First-principles data

1. NiN4H6O4 (C2/m): r2SCAN+rVV10 theoretical lowest direct band-gap energy E_dir 2.031 eV
2. RbBaRhF6 (F-43m): HSE06 theoretical lowest direct band-gap energy E_dir 4.708 eV
3. Co2WSi3 (No. 115), +1.6% equibiaxial strain in (001): HSE06 theoretical lowest direct band-gap energy E_dir 1.061 eV, E(ε) − E(0) 7.960 meV/atom, mean in-plane stress (negative in compression) 6.091 GPa
4. Cl (Fmmm): rev-vdW-DF2 theoretical lowest direct band-gap energy E_dir 1.010 eV
5. CsS3Cl (R3m): HSE06@PBE theoretical lowest direct band-gap energy E_dir 3.007 eV
6. hexagonal gallium(II) telluride, pressure: 6 GPa: HSE06+D3(BJ) (remark: doubtful) theoretical lowest direct band-gap energy E_dir 1.817 eV [expt.: GaTe (P63/mmc): smallest direct gap = 1.45 eV (film, optical transmission)]
7. BaSrTl4S4 (P2/m): r2SCAN+rVV10 theoretical lowest direct band-gap energy E_dir 1.806 eV
8. Cd6ZnS2Se5 (R3m), -1.2% biaxial strain in the (0001) plane: r²SCAN theoretical lowest direct band-gap energy E_dir 1.073 eV
9. CF5NS2 (No. 2), -1% equibiaxial strain in (100): r2SCAN0 theoretical lowest direct band-gap energy E_dir 5.774 eV
10. InCu3Se2 (No. 12): HSE06 theoretical lowest direct band-gap energy E_dir 0.880 eV, hole conductivity effective mass (directional harmonic mean) 0.433 m_0
11. Rb3SbF6 (R3): PBEsol+D3(BJ) theoretical lowest direct band-gap energy E_dir 4.437 eV
12. Li4SiGeS6 (P1): GW (G0W0@r2SCAN) theoretical lowest direct band-gap energy E_dir 4.825 eV
13. In3BiO7 (No. 63): HSE06 theoretical lowest direct band-gap energy E_dir 1.219 eV
14. nitronium nitrate (nitric anhydride): DD-RSH-CAM theoretical lowest direct band-gap energy E_dir 6.150 eV
15. Cd3SbBr3 (No. 6): LDA theoretical lowest direct band-gap energy E_dir 0.495 eV
16. LuAgOSe (No. 129): DSH theoretical lowest direct band-gap energy E_dir 2.175 eV
17. Mg4Sn3GeAs8 (No. 1), uniaxially strained by -1% along [001]: HSE06 theoretical lowest direct band-gap energy E_dir 1.435 eV, E(ε) − E(0) 0.222 meV/atom, σ (uniaxial, tension positive) -0.703 GPa
18. C18H10Cl2O2S2 (P-1): optB88-vdW theoretical lowest direct band-gap energy E_dir 1.292 eV [expt.: optical gap = 2.08 eV (295 K, optical spectroscopy)]
19. zirconium trisulfide (ZrS3) (No. 63), pressure: 3 GPa: DD-r2SCANH theoretical lowest direct band-gap energy E_dir 1.834 eV [expt.: ZrS3 (ZrSe3 type, P21/m) at ambient pressure: smallest direct gap = 2.57 eV (single crystal, E perpendicular to b, optical absorption)]
20. Ga2Al2NAs3 (No. 115), +0.75% equibiaxial strain in (001): HSE06 theoretical lowest direct band-gap energy E_dir 1.245 eV, optical transition energy (median) 5.252 eV
21. niobia (Nb2O5) (No. 51), -1% equibiaxial strain in (001): r²SCAN theoretical lowest direct band-gap energy E_dir 2.507 eV [expt.: unstrained Nb2O5 (orthorhombic T-phase, Pbam): band gap = 3.42 eV (powder, UV-vis spectroscopy)]
22. La2TaNbO8 (C2), +0.8% biaxial strain in the (100) plane: GW (G0W0@HSE06) theoretical lowest direct band-gap energy E_dir 6.199 eV
23. GeSb6S10 (No. 166), pressure: 1 GPa: HSE06 theoretical lowest direct band-gap energy E_dir 0.665 eV
24. HBr phase III (Cmc21), -2.4% biaxial strain in the (001) plane: GW (G0W0@PBE) theoretical lowest direct band-gap energy E_dir 7.055 eV
25. Cd6S2Se3Te (Pm), +1.6% uniaxial strain along [001]: HSE06@PBE theoretical lowest direct band-gap energy E_dir 1.011 eV
26. Pb3SnS4 (No. 65), cell parameters taken from Pb3SnSe4: HSE06 theoretical lowest direct band-gap energy E_dir 0.793 eV
27. SeBr3 (No. 8), cell parameters taken from TeBr3: HSE06+D3 theoretical lowest direct band-gap energy E_dir 2.301 eV
28. ScTlS2O8 (No. 164): MS0 theoretical lowest direct band-gap energy E_dir 5.056 eV
29. pyrochlore-type lanthanum zirconate, +2.4% equibiaxial strain in (111): HSE06 theoretical lowest direct band-gap energy E_dir 5.574 eV, E(ε) − E(0) 15.76 meV/atom, mean in-plane stress (negative in compression) 7.087 GPa
30. WMo2S3Se3 (No. 8): r2SCAN+rVV10 theoretical lowest direct band-gap energy E_dir 1.511 eV
31. C3H9ClGe (No. 11), cell parameters taken from C3H9ClSi: r2SCAN+D3(BJ) theoretical lowest direct band-gap energy E_dir 6.033 eV
32. BiInS3 (No. 36): LDA (VWN) theoretical lowest direct band-gap energy E_dir 1.531 eV [expt.: BiInS3 (Pnma): band gap = 1.3 eV (film, 500 nm, optical absorption)]